Computed values

With PBEsol, we obtain for the (100) surface of HgSe in Pmn21 (7.9 Å film) (remark: doubtful: the cells may differ in a second way, such as a distortion that only some of them made, so their differences needn't come from the stated change) an E_surf of 0.0 J m⁻².
With PBEsol+D3(BJ), we obtain for a (100) film of CaMgBi (about 9 Å thick (on the ordered crystal's own axes)) an electron work function of 3.7 eV.
Calculations on the (100) surface of CoPt4Ni4 in I4/mmm (7.9 Å film) with EAM (force field) yield an E_surf of 2.8 J m⁻².
With SCAN+rVV10, we obtain for FeCd4OTeSe3 in P1, No. 1 (remark: doubtful: the run may have ended in a false, metastable or unconverged electronic or spin state) a calculated band-gap energy of 0.0 eV.
With HSE06, we obtain for a neutral Se interstitial in Zn2SSe in Cm (24-atom cell) a calculated largest gap near E_F of 2.277 eV and a calculated HOMO-LUMO gap of 2.277 eV.
Calculations on a gadolinium-on-tantalum substitution (Gd_{Ta}) in M'-yttrium tantalate in P2/c, No. 13 (1 in 4) with PBEsol yield a net spin magnetisation per cell of 5 μB and a maximum spin magnetic moment on a single atom of 6.716 μB.
Calculations on a (100) film of PdAg3 (about 12 Å thick ({0001} on the underlying hexagonal axes)) with HSE06 yield an electron work function of 4.5 eV.
Calculations on Co in Fm-3m with PBEsol yield an average DOS within approximately ±0.2 eV of the Fermi level of 1.144 states/eV per atom, a mean carrier speed at the Fermi energy of 3.738 10⁵ m/s, a spin polarization near the Fermi level of -74.06 %, a maximum spin magnetic moment on a single atom of 1.618 μB, a magneto-crystalline anisotropy energy per atom (positive values indicate an easy axis) of 0.000 meV/atom and a MAE density (easy axis if positive) of 0.000 MJ/m³. In the lab, it shows a magnetic anisotropy constant of -0.12 MJ/m³ (fcc, bulk, cubic fourth-order constant). In the lab, Co (cubic close-packed (fcc), nanocrystalline, Fm-3m) shows an ordered moment of 1.8 μB (film, 21.6 nm, for Co, 300 K, SQUID magnetometry).